Simulation summary

Calculations on B5P3AsSb (space group R3m) with MACE-MPA-0 (machine-learned potential) yield a shear modulus (Hill average) of 73.59 GPa, a Young's modulus (Hill average) of 189.8 GPa, an elastic constant C11 of 251.2 GPa, an elastic constant C12 of 92.82 GPa, an elastic constant C13 of 90.84 GPa and an elastic constant C33 of 305.1 GPa.
With MACE-MPA-0 (machine-learned potential), we obtain for ordered In0.2Al0.8P (space group I-4m2) a volume of 21.8 Å³ per atom.
Calculations on Sn2PbSi5 (space group P-42m) (uniaxial [001] strain of -2.25%, laterally clamped) with PBEsol (remark: without LO-TO splitting) yield a highest zone-center phonon frequency of 434 cm⁻¹.
Calculations on MgLaNi2P2 (space group P-3m1) with N12 yield a density of states within about 0.2 eV of the Fermi level of 0.457 states/eV per atom.
With r²SCAN, we obtain for ReO3 (rhenium trioxide) (space group P6322) a density of 8.608 g/cm³, a mean distance to the nearest neighbour of 1.888 Å, a lattice constant a of 4.842 Å, a lattice constant c of 4.451 Å and a shortest distance from Re to another atom of 1.888 Å. When it is measured, a = 4.848, c = 4.48 Å. When ReO3 (Pm-3m) is measured, the density is 7.4 g/cm³.
Calculations on Cs2Y2MgZnSe6 (space group Amm2) with vdW-DF3-opt2 yield a formation energy of -1.55 eV per atom.
Calculations on NaIrSe2 (space group P-3m1) with LDA yield a calculated smallest direct gap of 0.845 eV.
Calculations on TaMoSSe3 (space group P3m1) with r2SCAN+D3(BJ) (remark: without LO-TO splitting) yield a highest zone-center phonon frequency of 424 cm⁻¹.
Calculations on TaWN (space group P31m) with HSE06 yield a density of states within about 0.2 eV of the Fermi level of 0.348 states/eV per atom.
Calculations on Cd2ZnSSe2 (space group Imm2) with HSE06 yield a calculated smallest direct gap of 1.804 eV.
Calculations on MoRuIrO6 (space group P3m1) (-0.5% biaxial strain in the (0001) plane) with r²SCAN yield a density of states within about 0.2 eV of the Fermi level of 0.261 states/eV per atom, a spin polarisation near the Fermi level of 8.30 %, a largest spin moment on one atom of 1.373 μB, an energy relative to the unstrained cell of 0.872 meV/atom and a mean in-plane stress, positive in tension of -2.829 GPa.
With HSE06, we obtain for SrZrNi2 (space group P4/mmm) a formation energy of -0.14 eV per atom.
Calculations on Ag2Cu2TiSe4 (space group I-42m) (lattice fixed to that of Ag2Cu2TiS4) with HSE06 yield a mean distance to the nearest neighbour of 2.411 Å and a mean distance from the Se site to its 5 nearest neighbours of 2.447 Å.
With PET-MAD-S 1.6 (machine-learned potential), we obtain for Pd4AuIn (space group C2/m) (at 3 GPa) a volume of 15.8 Å³ per atom.
Calculations on NaLiSnF6 (space group P312) (lattice fixed to that of NaLiTiF6) with PBEsol (remark: without LO-TO splitting) yield a highest zone-center phonon frequency of 571 cm⁻¹.
With HSE06, we obtain for Sr4Ir2Pt2C3N (space group Fmmm) a density of states within about 0.4 eV of the Fermi level of 0.271 states/eV per atom.
Calculations on Ta6PdSb (space group Pm-3) with MACE-MPA-0 (machine-learned potential) yield a formation energy of -0.11 eV per atom.
With r²SCAN, we obtain for ordered Sn0.25Si0.75 (space group P3m1) (-2% strain applied along the [0001] axis) a mean transverse strain of 0.313 %.
With PBEsol, we obtain for Ti6HfAl (space group P-6m2) (remark: without LO-TO splitting) a highest zone-center phonon frequency of 285 cm⁻¹.
Calculations on BaIn2 (space group P6/mmm) with HSE06 yield a formation energy of -0.51 eV per atom.
With PBEsol, we obtain for TiMnRhGe (space group F-43m) a lowest optical phonon at the zone centre (negative if imaginary) of 215.5 cm⁻¹.
With BEEF-vdW, we obtain for Ca2BiSb2 (space group Immm) a density of states within about 0.2 eV of the Fermi level of 0.443 states/eV per atom.
Calculations on InGa3Sb3As (space group Pmm2) (-0.75% uniaxial strain along [100]) with PBEsol (remark: without LO-TO splitting) yield a highest zone-center phonon frequency of 236 cm⁻¹.
With PBEsol, we obtain for BaTa2O6 (space group P-31m) a long-wavelength refractive index (mean over directions) of 2.012 and a birefringence (extraordinary less ordinary index) of -0.276.
Calculations on Hg3ZnSeTe3 (space group Pmm2) with r²SCAN yield a lowest optical phonon at the zone centre (negative if imaginary) of 17.03 cm⁻¹.
With PBEsol, we obtain for WRhPtNi (space group I-4m2) a resistivity times mean free path, ρλ (mean over directions) of 9.888 10⁻¹⁶ Ω m², a resistivity times mean free path, ρλ (in the basal plane) of 10.96 10⁻¹⁶ Ω m², a resistivity times mean free path, ρλ (along c) of 8.270 10⁻¹⁶ Ω m², a Poisson's ratio (Hill average) of 0.301, a longitudinal speed of sound in a polycrystal of 5.466 km/s and a transverse speed of sound in a polycrystal of 2.918 km/s.
Calculations on ordered Al0.75Ga0.25Sb (space group P-43m) with PBEsol yield a formation energy of -0.12 eV per atom.
Calculations on Cd7S4Te3 (space group R3m) with r²SCAN yield a formation energy of -0.67 eV per atom.
Calculations on NaLaTe2 (space group R-3m) with PET-OMat-S+D3(BJ) (machine-learned potential) (remark: without LO-TO splitting) yield a highest zone-center phonon frequency of 161 cm⁻¹.
With PET-OMAD-S (machine-learned potential), we obtain for InAlPAs (space group R3m) a mean lattice thermal conductivity at 300 K of 29.03 W/(m K), a lattice thermal conductivity across the c axis at 300 K of 30.92 W/(m K), a lattice thermal conductivity along the c axis at 300 K of 25.24 W/(m K) and a mean lattice thermal conductivity at 300 K with a single isotope of each element of 29.10 W/(m K).
With PBEsol, we obtain for Ta3TiRh2 (space group P4mm) a lowest optical phonon at the zone centre (negative if imaginary) of 80.94 cm⁻¹.
Calculations on RbAu3Si (space group R3m) (+1% biaxial strain in the (11-20) plane) with HSE06 yield a volume of 24.0 Å³ per atom.